Simulation summary

crystal	space group	system	method	remark	volume [Å³/atom]	expt.
RuIrNi3Al5	P-1	P-1 order with 67% unlike pairs	GGA-PBEsol	-	13.4	-
Cd2EuSb2	No. 164	-	GGA-PBEsol	-	28.4	-
CuNCO	P21/m	-0.75% biaxial strain in the (001) plane	rev-vdW-DF2	doubtful: it relaxed to a cell whose proportions differ from the given one's by over 8%	13.7	-
Ta3VMn4Co8	No. 221	+1.5% biaxial strain in the (111) plane	CHGNet 0.3.0 (machine-learned potential)	-	12.8	-
SrO2	Pnma	+1.6% biaxial strain in the (001) plane	PET-OMat-S (machine-learned potential)	-	17.9	unstrained SrO2 (I4/mmm): volume = 13.76 Å³/atom (diffraction)
V2GaC MAX phase	-	-	BEEF-vdW	-	12.0	-
C6H4Br2O2Se	No. 7	at 0.5 GPa	r2SCAN+D3(BJ)	-	13.3	C6H4Br2O2Se (Pc) at ambient pressure: volume = 13.96 Å³/atom (120 K, diffraction)
BaNa2GeSSe3	No. 36	-	r²SCAN	-	26.9	-